DFT-r2SCAN predicts that Ti3NSe (Cmcm) has a formation energy from the elements of -1.35 eV per atom.

r2SCAN+SOC gives the Ga$_{2}$Ag$_{2}$Mg$_{2}$Ba(10$\bar{1}$1) surface (R$\bar{3}$m) (11.6 Å thick film) an E$_{vac}$ − E$_{F}$ of 3.44 eV.

MACE-MPA-0 (machine-learned potential) gives a neutral Fe vacancy in BaFeRhAs2 (I-4m2) (25-atom cell, from the pure elements) a ΔE$_{f}$ of 0.52 eV.

LAK predicts that SrLiBiTe3 (P21/m) has a calculated bandgap of 1.65 eV.

DFT-r2SCAN predicts that Pb substituting for Ga (site 4 of 8) in ordered GaAs$_{0.5}$Sb$_{0.5}$ (Cm) (sublattice concentration 1/24) has an a-axis length of 7.291 Å, a lattice constant b of 4.209 Å, a c of 27.50 Å, an average distance from the impurity site to the 4 nearest atoms of 2.814 Å and a volumetric strain based on volume per atom of 1.803 %.

DFT-PBEsol gives Al$_{4}$Au$_{7}$PtHf$_{4}$ (Imm2) (intermediate defect pair) a DOS within ~0.4 eV of E$_{F}$ of 0.296 states/eV per atom.

WC gives the (110) surface of InGaSb2 (I-42d) (6.7 Å film) a valence band maximum below the vacuum level of 4.59 eV.

DFT-r2SCAN predicts that Al substituting for Si (site 1 of 2) in Sn3Ge2Si (Pmm2) (1 in 4) has a substitution energy of -0.21 eV.

DFT-r2SCAN predicts that As substituting for Sn in SnGe5 (Cm) (1 in 6) has an a-axis length of 7.108 Å, a lattice constant b of 12.34 Å, a c of 6.720 Å, an average distance from the impurity site to the 4 nearest atoms of 2.553 Å and a volumetric strain based on volume per atom of -0.350 %.

DFT (LDA) gives the Zn$_{2}$AgSc$_{4}$Mg(11$\bar{2}$0) surface (R$\bar{3}$m) (9.6 Å thick film) (remark: doubtful: it includes the strain energy of another functional's geometry) a specific surface energy of 1.57 J/m^2.

DFT-HSE06 predicts that kagome-staircase nickel orthovanadate has a calculated max. energy gap near E$_{F}$ of 3.453 eV, a calculated energy separation between the highest filled and lowest empty states of 3.453 eV and a largest local spin magnetic moment μ$_{spin}$ of 1.702 Bohr magnetons. Experiment gives Ni3V2O8 (Cmce) a band gap of 2.29 eV (Kagome staircase, single crystal, 300 K, optical absorption) and an ordered moment of 2.4 μB (single crystal, for Ni, 0.1 K, single-crystal neutron diffraction).

r2SCAN+D3(BJ) gives a nanosheet of Bi$_{2}$PoSe$_{2}$ (R3m) (1 monolayer) a formation energy from the elements of -0.28 eV per atom.

DFT-r2SCAN gives the InRhZrMg(1 1 0) surface (F$\bar{4}$3m) (7.0 Å thick film) a specific surface energy of 1.44 J/m^2.

SevenNet-l3i5 (machine-learned potential) gives Ni substituting for Pd in Ag$_{5}$Pd (Cmmm) (sublattice concentration 1/6) a substitution energy of 1.11 eV.

DFT (LDA) gives the Ga$_{2}$Cu$_{4}$ZrSc(11$\bar{2}$0) surface (P$\bar{6}$m2) (8.3 Å thick film) a DOS within ~0.2 eV of E$_{F}$ of 0.811 states/eV per atom.

MACE-MPA-0 (machine-learned potential) predicts that Pb substituting for Al in AlZn$_{2}$LiO$_{4}$ (I$\bar{4}$2m) (sublattice concentration 1/5) has a substitution energy of 6.32 eV.

optB86b-vdW gives the β-lead(IV) oxide(1 1 0) surface (P4$_{2}$/mnm) (10.6 Å thick film) an electron affinity of 7.31 eV.

PET-MAD-S 1.6+D3(BJ) (machine-learned potential) gives the ZnCd$_{4}$SeTe$_{4}$(1 0 0) surface (I$\bar{4}$m2) (9.0 Å thick film) a specific surface energy of 0.41 J/m^2.

DFT-PBEsol predicts that Sb substituting for Ga in α-silver gallium oxide (R$\bar{3}$m) (sublattice concentration 1/7) has a calculated energy separation between the highest filled and lowest empty states of 0.417 eV.

DFT-PBEsol gives Cd substituting for Ga in Ga$_{2}$Sc$_{6}$N (Fm$\bar{3}$m) (sublattice concentration 1/8) a substitution energy of 0.64 eV.

MACE-MPA-0 (machine-learned potential) predicts that Ni$_{5}$CoTi$_{6}$ (C2/m) has a formation energy from the elements of -0.35 eV per atom.

DFT-HSE06 gives a neutral C antisite on the S site (site 2 of 2) in Y$_{8}$CSe$_{3}$S$_{4}$ (R$\bar{3}$m) (32-site supercell) a DOS within ~0.4 eV of E$_{F}$ of 0.269 states/eV per atom.

DFT-HSE06 gives Ga$_{16}$Cd$_{2}$Ag$_{18}$Ca$_{9}$ (C2/m) (dopants far apart) (remark: doubtful: it includes the strain energy of another functional's geometry) a pair interaction energy (negative = attractive) of -0.004 eV.

r2SCAN+D3(BJ) predicts that Hf substituting for Zn in wurtzite zinc sulphide (P6$_{3}$mc) (sublattice concentration 1/18) (remark: doubtful: the moment doesn't fit the electron count, so bands are partly filled on this k-mesh) has a M$_{tot}$ per cell of 1.75 Bohr magnetons and a largest local spin magnetic moment μ$_{spin}$ of 0.753 Bohr magnetons.

r2SCAN+SOC predicts that Cd substituting for Zn in SnZnSc$_{2}$N$_{4}$ (Pm) (sublattice concentration 1/4) has a calculated max. energy gap near E$_{F}$ of 1.113 eV and a calculated energy separation between the highest filled and lowest empty states of 1.113 eV.

DFT-r2SCAN gives the Al$_{2}$PN(0 1 0) surface (Cm) (10.4 Å thick film) a valence band maximum below the vacuum level of 5.86 eV.

rev-vdW-DF2 gives Fe8S4Te3Se (I4mm) a DOS within ~0.4 eV of E$_{F}$ of 0.826 states/eV per atom and a ΔH$_{mix}$ relative to Fe$_{2}$SSe (P4mm) and Fe$_{2}$STe (P4mm) of 1.015 meV per atom.

rMS-RPBEl predicts that Ti2Ta2C3 (C2/m) has a DOS within ~0.2 eV of E$_{F}$ of 0.307 states/eV per atom.

MACE-MPA-0 (machine-learned potential) gives InOsO$_{4}$ (P2$_{1}$/c) an atomic volume of 12.2 Å³ per atom.

DFT-r2SCAN predicts that the (100) surface of LaPtAlSi2 (I4mm) (8.7 Å film) has a mean distance to the closest neighbouring atom of 2.588 Å, a slab thickness d between the centres of the outermost atoms of 6.760 Å and a minimum interatomic distance of 2.336 Å.

DFT-HSE06 gives the AgRbI$_{2}$(1 0 0) surface (I$\bar{4}$m2) (6.7 Å thick film) (remark: doubtful: the cell's symmetry or starting geometry may have kept it from a lower structure) an electron affinity of 2.26 eV.

optB88-vdW gives a neutral Ir vacancy in Al$_{3}$Rh$_{2}$Ir (P4/mmm) (24-site supercell) a DOS within ~0.4 eV of E$_{F}$ of 0.309 states/eV per atom.